| formula | symmetry | system | observed | theory | remark | result |
|---|---|---|---|---|---|---|
| AlAsO4 | No. 82 | +1% (001) biaxial strain | unstrained AlAsO4 (P3121): volume 13.68 Å³/atom (diffraction) | MS-PBEl | - | average volume per atom 17.3 Å3/atom |
| NaMgHgSb | No. 216 | - | - | DFT (r2SCAN) | - | mass density 6.408 g/cm3; average nearest-neighbor distance 3.145 angstrom; lattice parameter a 7.263 angstrom; mean distance between the magnesium site and the 8 closest atoms 3.145 angstrom |
| ordered ZnS0.5Se0.5 | No. 115 | - | - | DFT (PBEsol) | - | calculated lowest direct band-gap energy E_dir 1.552 eV |
| WNbGe2 | No. 187 | - | - | DFT (PBEsol) | - | enthalpy of formation -0.08 eV/atom |
| LiScPtSi | No. 216 | +1% (001) biaxial strain | - | DFT (r2SCAN) | - | strain energy 1.480 meV per atom; average in-plane stress (σxx + σyy)/2 (tensile > 0) 1.795 GPa |
| ordered W0.75Mo0.25Ta2 | No. 71 | pressure: 8 GPa | - | PET-OMAD-S (machine-learned potential) | - | average volume per atom 16.3 Å3/atom |
| In2AlBP4 | No. 38 | - | - | hybrid DFT (HSE06) | - | enthalpy of formation -0.21 eV/atom |
| Hf4C2SbP | P-6m2 | - | - | r²SCAN-L | - | average DOS within approximately ±0.2 eV of the Fermi level 0.472 states/eV per atom |
| CdSn4S5 | No. 79 | - | - | DFT (r2SCAN) | doubtful: this method may have relaxed the cell to another structure than the given one | single-crystal elastic constant C44 -4.48 GPa |
| CuO | No. 131 | - | CuO (C2/c): volume 10.13 Å³/atom (diffraction) | DFT (PBEsol) | - | average volume per atom 10.7 Å3/atom |
| HfTi3Zr4N2 | No. 69 | - | - | MACE-MPA-0 (machine-learned potential) | without LO-TO splitting | highest optical phonon frequency at Γ 541 cm^-1 |
| YRu2GeSi | No. 107 | +1% (001) biaxial strain | - | hybrid DFT (HSE06) | without LO-TO splitting | highest optical phonon frequency at Γ 393 cm^-1 |
| Ga2Al2Te5Se | No. 8 | - | - | DFT-LDA | - | energy relative to the composition-weighted average of GaAlSe3 and GaAlTe3 in their Cmc21 forms 10.38 meV per atom; hole eff. mass (directional harmonic avg.) 0.731 m0 |
| PdPtNiSi3 | No. 160 | - | - | DFT (r2SCAN) | - | average volume per atom 14.8 Å3/atom |
| Li4NiZn3 | No. 123 | in the Mg4NiZn3 lattice | - | r²SCAN+rVV10 | - | average DOS within approximately ±0.2 eV of the Fermi level 0.426 states/eV per atom |
| Au2CuSn | No. 160 | - | - | DFT (r2SCAN) | - | lattice parameter a 4.345 angstrom; unit-cell parameter c 13.88 angstrom; mass density 12.64 g/cm3; average nearest-neighbor distance 2.638 angstrom |
| InAl2AsBi2 | P3m1 | - | - | DFT (r2SCAN) | - | lowest ω_opt(Γ) (< 0 if imaginary) 27.21 cm^-1 |
| Al6ZrSn | No. 38 | - | - | DFT (r2SCAN) | - | enthalpy of formation -0.08 eV/atom |
| PbAgBi | No. 186 | - | - | DFT (PBEsol) | - | average DOS within approximately ±0.2 eV of the Fermi level 0.301 states/eV per atom; Hill-averaged shear modulus GH 12.62 GPa; polycrystalline Young's modulus (Hill) 35.04 GPa; single-crystal elastic constant C11 74.58 GPa; single-crystal elastic constant C12 58.74 GPa; single-crystal elastic constant C13 44.07 GPa |
| AlB2-type ZrB2 | - | - | volume 10.18 Å³/atom (diffraction) | hybrid DFT (HSE06) | - | average volume per atom 10.2 Å3/atom |
| matlockite-type PbFI | - | - | volume 26.33 Å³/atom (293 K, diffraction) | r²SCAN+SOC | - | average volume per atom 27.7 Å3/atom |
| LaCu2HgSi | No. 107 | - | - | DFT (r2SCAN) | - | mass density 8.568 g/cm3; average nearest-neighbor distance 2.582 angstrom; lattice parameter a 4.309 angstrom; unit-cell parameter c 10.33 angstrom; mean distance between the copper site and the 4 closest atoms 2.505 angstrom |
| Co2Sn3Pb | No. 42 | pressure: 2 GPa | - | HISS+SOC | - | average DOS within approximately ±0.2 eV of the Fermi level 0.296 states/eV per atom |
| Sr4PbSe5 | No. 87 | - | - | hybrid DFT (HSE06) | - | calculated bandgap 2.73 eV |